DFT results

[rev-vdW-DF2] FeCo4Ga3 (P4/mmm) (remark: doubtful: it includes the strain energy of another functional's geometry): formation energy per atom = -0.2 eV per atom
[r2SCAN] chalcopyrite MgSiAs₂ (I-42d, #122): V/N = 23 Å³ per atom
[LDA] RbNaS (P4/nmm, #129), at the lattice parameters of CsNaS: computed energy gap = 2.1 eV
[BEEF-vdW] TlInZnSiTe₄ (I222, #23): V/N = 33 Å³ per atom
[optB88-vdW] BaPtPb₃ (I4mm, #107) (remark: doubtful): mean density of states in a window of roughly ±0.2 eV centred on EF = 0.409 states/eV per atom
[GW (G0W0@r2SCAN)] SnGe₄Si (Imm2, #44), at a pressure of 3 GPa: computed direct gap Eg,dir = 0.767 eV
[r2SCAN] SiC (Imm2), +3% biaxial strain in the (001) plane: strain energy = 31.21 meV/atom, half-trace of the in-plane stress tensor (compression negative) = 14.15 GPa
[RPA@r2SCAN] NaRhSe₂ (R-3m, #166): formation energy per atom = -0.8 eV per atom
[PBEsol] Zr₃NbGa₂N₂ (P3m1, #156) (remark: without LO-TO splitting): top zone-centre optical mode = 548 cm^-1
[r2SCAN] VW3CN3 (P3m1): formation energy per atom = -0.4 eV per atom
[SevenNet-0+D3(BJ) (machine-learned potential)] Be3HgS3Se (P3m1): G_VRH = 29.29 GPa, Young's modulus (Voigt–Reuss–Hill average) = 76.76 GPa, C11 = 101.1 GPa, C12 = 42.47 GPa, C13 = 42.72 GPa, C33 = 161.8 GPa
[r2SCAN+rVV10] Ti₂Ge (I4/mcm, #140): mean density of states in a window of roughly ±0.4 eV centred on EF = 0.557 states/eV per atom
[r2SCAN+D4] InAlPSb (Pmm2, #25): computed energy gap = 0.6 eV
[PBEsol] V5Mg (Cmmm): V/N = 14 Å³ per atom
[r2SCAN] Rb₄KH₅ (R-3m, #166): ε(0) = 7
[GFN1-xTB (tight binding)] SnSi₅ (Cmc2₁, #36): compression modulus = 72 GPa
[r2SCAN] InAl₃N₃As (Pm, #6), at a pressure of 16 GPa: mean density of states in a window of roughly ±0.2 eV centred on EF = 0.038 states/eV per atom
[HSE06] trigonal silver fulminate (AgNCO) (R-3, #148), at a pressure of 4 GPa: V/N = 15 Å³ per atom [experiment: AgNCO (R-3) at ambient pressure: volume 16.27 Å³/atom (diffraction)]
[PBEsol] NiF₃ (R-3c, #167), at the lattice parameters of PdF₃: net magnetization = 0.3 μ_B/atom
[HSE06+D3(BJ)] TiSnSe₄ (C2/m, #12): computed energy gap = 0.0 eV
[vdW-DF-cx] Ca₂ZnO₃ (C2/m, #12) (remark: doubtful: it includes the strain energy of another functional's geometry): formation energy per atom = -2.7 eV per atom
[RS-DDH] zircon-type HfSiO₄, biaxially strained by -1% in the (100) plane: computed energy gap = 8.2 eV [experiment: unstrained HfSiO4 (amorphous): band gap 6.0 eV]
[r2SCAN] TiCu5 (F-43m): electron-phonon interaction constant lambda = 0.881, electronic mean free path at T = 300 K = 1.698 nm
[r2SCAN] CsK₂Ag₃C₆ (C2/m, #12): crystal density = 3.180 g/cc, mean nearest-neighbour distance = 1.903 Å, a-axis length = 12.23 Å, lattice parameter b = 6.371 Å, unit-cell parameter c = 8.250 Å, cell angle beta (conventional cell) = 99.69 deg